DFT results

formula & symmetry & system & functional & result & expt. \\
\hline
tetragonal Sc$_3$Rh$_5$B$_2$ & P4/mbm, no. 127 & - & r²SCAN & density 8.08 g/cm³; energy above competing phases -53 meV/atom; cohesive energy 6.11 eV/atom; states at Fermi level 0.36 per eV per atom & - \\
Li2ZnSiS4 & I-4 & - & r²SCAN & formation energy -1.18 eV per atom & - \\
tetragonal Sr₂CrRuO₆ & P4/mbm, #127 & - & r²SCAN & density 6.03 g/cm³; energy above competing phases 31 meV/atom; cohesive energy 5.44 eV/atom; states at Fermi level 0.15 per eV per atom & - \\
orthorhombic Mn$_2$SbTe & Pnma, no. 62 & - & r²SCAN & density 6.44 g/cm³; cohesive energy 3.13 eV/atom; states at Fermi level 0.27 per eV per atom & - \\
orthorhombic Li$_7$ONTe & Ima2, no. 46 & - & r²SCAN & volume 12.4 Å³ per atom & - \\
tetragonal EuCr$_2$Os$_4$Si$_2$ & I4/mmm, no. 139 & - & r²SCAN & formation energy -0.27 eV per atom & - \\
cubic AgPd$_3$O$_4$ & Pm$\bar{3}$n, no. 223 & - & PBEsol & formation energy -0.39 eV per atom & - \\
hexagonal Ba$_3$Mn(CN)$_3$ & P6$_3$/m, no. 176 & - & PBE & net magnetic moment 0.00 μB per atom & - \\
orthorhombic La$_2$Al$_3$SiH$_2$ & Imm2, no. 44 & element: H & r²SCAN & mean binding energy of the H 0.26 eV per atom; swelling with the H, against the emptied crystal -0.7 %; energy above rivals with all the H removed 5 meV per atom; size of the swelling with its H 0.7 %; mean binding energy of H 0.26 eV & - \\
rhombohedral GaCrO$_3$ & R3c, no. 161 & - & r2SCAN+U & largest atomic moment 2.47 μB; magnetisation 0.72 T; lead of parallel spins over the best other order 6 meV per magnetic atom & - \\
orthorhombic CrB$_3$C & Pmn2$_1$, no. 31 & - & r²SCAN & shear modulus 203.2 GPa; Young's modulus 493 GPa & - \\
monoclinic Cs$_5$GdO$_4$ & Cm, no. 8 & - & PBE & calculated least direct gap 1.50 eV & - \\
cubic NaLiPb$_2$F$_6$ & Fm$\bar{3}$m, no. 225 & - & DD-r2SCANH with spin-orbit coupling & excess of the least direct gap over the band gap by DD-r2SCANH 0.00 eV & - \\
SrCuO2Br & Cmcm & - & r2SCAN+rVV10 & net magnetic moment 0.00 μB per atom & - \\
monoclinic AgAuSe$_2$ & P2$_1$/c, no. 14 & - & HSE06 & calculated band gap 0.14 eV & - \\
(110) cubic ZrPd$_2$Cd surface & Fm$\bar{3}$m, no. 225 & - & r²SCAN & surface energy 1.42 J/m² & - \\
Co4NiPt & P21/m & - & r²SCAN & volume 11.6 Å³ per atom & - \\
tetragonal Ni$_2$AuAl & P4/mmm, no. 123 & - & r²SCAN & volume 12.7 Å³ per atom & - \\
B2 CoGa & - & - & PBE & formation energy -0.26 eV per atom & formation enthalpy -71 kJ/mol, or -0.37 eV/atom (B2) \\
tetragonal Gd$_2$Pd$_4$PtHg & P4/mmm, no. 123 & - & r²SCAN & net magnetic moment 0.01 μB per atom & - \\
spinel HgCr$_2$O$_4$ & - & - & PBE0 & calculated least direct gap 3.84 eV; density 7.52 g/cm³ & density 7540 kg/m³ (cubic F) \\
NiBe8 & I4/mmm & - & r²SCAN & volume 8.1 Å³ per atom & - \\
FeCr2O4 & Fd-3m & - & PBE & calculated band gap 0.00 eV & FeCr2O4 (Fddd): band gap 2.5 eV (single crystal, 10 K, optical conductivity onset from reflectivity) \\
orthorhombic Rh$_5$Si$_3$ & Pbam, no. 55 & - & r²SCAN & density 9.41 g/cm³; energy above competing phases 42 meV/atom; cohesive energy 5.93 eV/atom; states at Fermi level 0.51 per eV per atom & density 9.47 g/cm³ (Rh5Ge3 type) \\
orthorhombic V$_2$CrSi$_3$B$_3$ & Cmcm, no. 63 & - & PBE & formation energy -0.56 eV per atom & - \\
orthorhombic ZrCuB & Pmmm, no. 47 & - & r²SCAN & shear modulus 72 GPa; Young's modulus 188 GPa & - \\
ordered Rb$_{0.25}$K$_{0.75}$NiO$_2$ & #35 & - & r²SCAN & density 4.13 g/cm³; energy above competing phases 153 meV/atom; cohesive energy 3.98 eV/atom & - \\
orthorhombic K$_2$OsAs$_2$ & Ibam, no. 72 & - & r²SCAN & volume 29.2 Å³ per atom & - \\
tetragonal Ti$_2$AgZn & I4/mmm, no. 139 & without spin polarization & r²SCAN & calculated band gap 0.00 eV & - \\
Mn2Ni4AlSi & P4/mmm & - & r²SCAN & density 7.11 g/cm³; cohesive energy 4.65 eV/atom; states at Fermi level 0.36 per eV per atom & - \\
tetragonal RbFeVO$_4$ & I$\bar{4}$, no. 82 & - & r2SCAN+rVV10 & net magnetic moment 0.00 μB per atom & - \\
hexagonal LaCoO$_3$ & P6$_3$mc, no. 186 & - & PBE & net magnetic moment 0.00 μB per atom & LaCoO3 (perovskite, pseudocubic): saturation moment per atom 0.7 μB (10 K, per Co, at 25 kOe in plane; epitaxial film, tensile-strained on SrTiO3/Si(100), SQUID magnetometry) \\